WC run on (11-20) Ba1 Li1 P1 surface (P-6m2, #187), 17.5-Å-thick slab finished: electron affinity = 1.52 eV
HSE06+D3(BJ) run on InAlSe3 (R3m), sheet, 1 layer (remark: doubtful) finished: electron affinity = 5.15 eV
SCAN+rVV10 run on α-cristobalite SiO2 (P41212), (001) surface, 10.6 Å film finished: electron affinity = 4.13 eV [experimental value: SiO2 (amorphous): electron affinity = 0.9 eV (298 K)]
LAK run on (11-20) Fe1 H6 Mg1 Rb2 surface (P-3m1, #164), 6.0-Å-thick slab finished: electron affinity = 1.31 eV
r2SCAN run on (1 0 0) Ag2 B1 Ga1 O4 surface (I-4, #82), 7.3-Å-thick slab finished: electron affinity = 4.41 eV
HISS run on (1 0 0) Sr1 Te3 surface (P-421m, #113), 3.9-Å-thick slab finished: electron affinity = 3.67 eV
PBEsol run on (11-20) Br6 Cs1 Ge1 Sc1 surface (P312, #149), 14.0-Å-thick slab finished: electron affinity = 3.63 eV
LDA run on (0 0 1) Cd1 Te1 surface (Pnma, #62), 15.3-Å-thick slab finished: electron affinity = 4.47 eV [experimental value: Cd1 Te1 (F-43m): electron affinity = 4.28 eV]
rVV10 run on Mg1 O3 Sn2 (Pmm2, #25), two-dimensional structure, 1-layer-thick film (remark: doubtful) finished: electron affinity = 2.05 eV
r2SCAN run on (11-20) F6 Ti1 Zn1 surface (R-3, #148), 13.3-Å-thick slab finished: electron affinity = 6.56 eV
TM run on Pt2 S2 Se4 Sn1 (C2/m, #12), two-dimensional structure, 1-layer-thick film finished: electron affinity = 4.42 eV
PBEsol run on LaAgOSe (P4/nmm), (100) surface, 8.2 Å film finished: electron affinity = 2.71 eV